Benchmark for low tridymite (SiO2) (Cc)

Volume. Calculations give 15.38 Å³/atom with PBE0 and 14.79 Å³/atom with r²SCAN. In the lab it is 14.74 Å³/atom (298 K, diffraction).